formula, space group, system, observed, method, remark, electron work function [eV]
Nb, Im-3m, "(311) surface, 4.0 Å film", work function 4.29 eV ((311) face), PBEsol, -, 3.97
L12 FeNi3(1 1 1) surface, -, 8.1 Å thick film, -, r2SCAN, -, 5.07
2H-niobium disulfide, "P6_3/mmc, hexagonal", "nanosheet, layer count 3", -, LDA, -, 6.33
MoWTa(0 1 0) surface, "Cmmm, orthorhombic", 13.5 Å thick film, -, PBE, -, 4.57
ordered CoGe0.5Si0.5(0 0 1) surface, "P2_1, monoclinic", 9.1 Å thick film, -, PBE, -, 4.49
yttrium nickel borocarbide (YNi2B2C), "I4/mmm, tetragonal", "(1 0 0) surface, 7.0 Å thick film", -, rev-vdW-DF2, -, 4.35
NiO, Fm-3m, "(110) surface, 8.7 Å film", NiO (Fm-3m): work function 6.3 eV (photoemission spectroscopy), PBEsol, not the ground state, 4.87
PdNiSi2, P4mm, "(110) surface, 6.8 Å film", -, PBEsol, -, 4.86
ordered Ta0.5Nb0.5P(0 1 0) surface, "Imm2, orthorhombic", 10.0 Å thick film, -, r2SCAN, -, 4.75
lithium iron arsenide (LiFeAs), "P4/nmm, tetragonal", "(1 0 0) surface, 3.7 Å thick film", -, LDA, doubtful, 4.42
delta′-dititanium nitride(0 0 1) surface, "I4_1/amd, tetragonal", 11.0 Å thick film, -, optB86b-vdW, -, 3.73
Pt3Ge2, Cmcm, "(100) surface, 7.1 Å film", -, PBE, -, 4.82
ordered Zr0.5Ti0.5N(11-20) surface, "P-6m2, hexagonal", 4.6 Å thick film, -, PBEsol, -, 3.53
Al2CuTi(1 0 0) surface, "Pmn2_1, orthorhombic", 4.1 Å thick film, -, PBE, -, 4.31
RuCoNi, P21/m, "(010) surface, 3.8 Å film", -, PBEsol, -, 4.56
tin (Sn), -, "(001) thin film, around 9 angstroms thick, outermost tin swapped out for bismuth", -, LDA, doubtful, 3.89